Calculated properties

Experimentally, Pd (Fm-3m) has a volume of 14.75 Å³/atom (diffraction).
Q: What does r²SCAN give for Pd in Fm-3m (no spin)?
A: The mean atomic volume is 15 Å³/atom.

Q: What does r²SCAN give for Fe3CoGa in R-3m?
A: The mean atomic volume is 12 Å³/atom.

Task: estimate the r²SCAN+U result for KAg2FeV2O8 in P-3.
Answer: mean atomic volume 14 Å³/atom

Q: What does r²SCAN+U+rVV10 give for ilmenite-type ZnTiO3 in R-3?
A: The mean atomic volume is 10 Å³/atom.

Task: estimate the r²SCAN result for Zr3Ta2C5 in R-3m.
Answer: mean atomic volume 12 Å³/atom

Task: estimate the r²SCAN result for YCuSn2 in P21/m.
Answer: mean atomic volume 23 Å³/atom

Q: What does r²SCAN+U give for Ca3Mo2O7 in Cc?
A: The mean atomic volume is 13 Å³/atom.

Task: estimate the r²SCAN result for Ti2V2C3 in C2/m.
Answer: mean atomic volume 11 Å³/atom

Measurements on CdTe (F-43m) find a volume of 34.01 Å³/atom (diffraction).
Task: estimate the r²SCAN+rVV10 result for wurtzite CdTe in P63mc.
Answer: mean atomic volume 35 Å³/atom

Q: What does r²SCAN give for TiSn9O20 in C2/m?
A: The mean atomic volume is 12 Å³/atom.

When BaMgF4 (Cmc21) is measured, the volume is 14.44 Å³/atom (100 K, diffraction).
Q: What does r²SCAN give for BaMgF4 in C2/c?
A: The mean atomic volume is 16 Å³/atom.

Experimentally, LiClO4 (Pnma) has a volume of 12.05 Å³/atom (diffraction).
Task: estimate the r²SCAN result for LiClO4 in Pnma.
Answer: mean atomic volume 12 Å³/atom

Q: What does r²SCAN give for RaSi7P10 in P1?
A: The mean atomic volume is 21 Å³/atom.

Task: estimate the r²SCAN+U result for K2Cu3Ge5O14 in P-1.
Answer: mean atomic volume 14 Å³/atom

Task: estimate the r²SCAN+rVV10 result for Ra5Sb2O2 in P4/mmm.
Answer: mean atomic volume 36 Å³/atom

Q: What does r²SCAN give for Cu3AsSe4 in Pmn21?
A: The mean atomic volume is 21 Å³/atom.

Task: estimate the r²SCAN+rVV10 result for GaAl4Sb5 in Imm2.
Answer: mean atomic volume 29 Å³/atom

Task: estimate the r²SCAN+U result for SrLaFeO4 in I4mm.
Answer: mean atomic volume 14 Å³/atom

Q: What does r²SCAN give for CaRu2Ga2B in P4/mmm?
A: The mean atomic volume is 16 Å³/atom.

Task: estimate the r²SCAN result for Ba2InOsO6 in Fm-3m.
Answer: mean atomic volume 14 Å³/atom

Q: What does GGA-PBEsol give for tetragonal Nb4N3?
A: The mean atomic volume is 12 Å³/atom.

Q: What does r²SCAN give for Y4Al4O11 in P1?
A: The mean atomic volume is 11 Å³/atom.

Q: What does HSE06 give for LiNi2O4 in Imma?
A: The mean atomic volume is 9 Å³/atom.

Task: estimate the r²SCAN+rVV10 result for Zn5Te4S in P3m1.
Answer: mean atomic volume 26 Å³/atom

Task: estimate the r²SCAN+rVV10 result for LiGdBr in P-3m1.
Answer: mean atomic volume 28 Å³/atom

Q: What does HSE06 give for Sr2Hf3O8 in C2/m?
A: The mean atomic volume is 15 Å³/atom.

Q: What does r²SCAN+rVV10 give for BaMnC in P4/nmm?
A: The mean atomic volume is 20 Å³/atom.

Task: estimate the r²SCAN result for Ga2GeO5 in Cmcm.
Answer: mean atomic volume 11 Å³/atom

Task: estimate the r²SCAN result for TiTa2O6 in C2/m.
Answer: mean atomic volume 11 Å³/atom

Task: estimate the r²SCAN result for V4Si2C in Pbam.
Answer: mean atomic volume 12 Å³/atom

When KAsF6 (R-3) is measured, the volume is 14.17 Å³/atom (291 K, diffraction).
Q: What does r²SCAN give for KAsF6 in R-3?
A: The mean atomic volume is 14 Å³/atom.

Q: What does r²SCAN give for LaIrO3 in Pnma?
A: The mean atomic volume is 13 Å³/atom.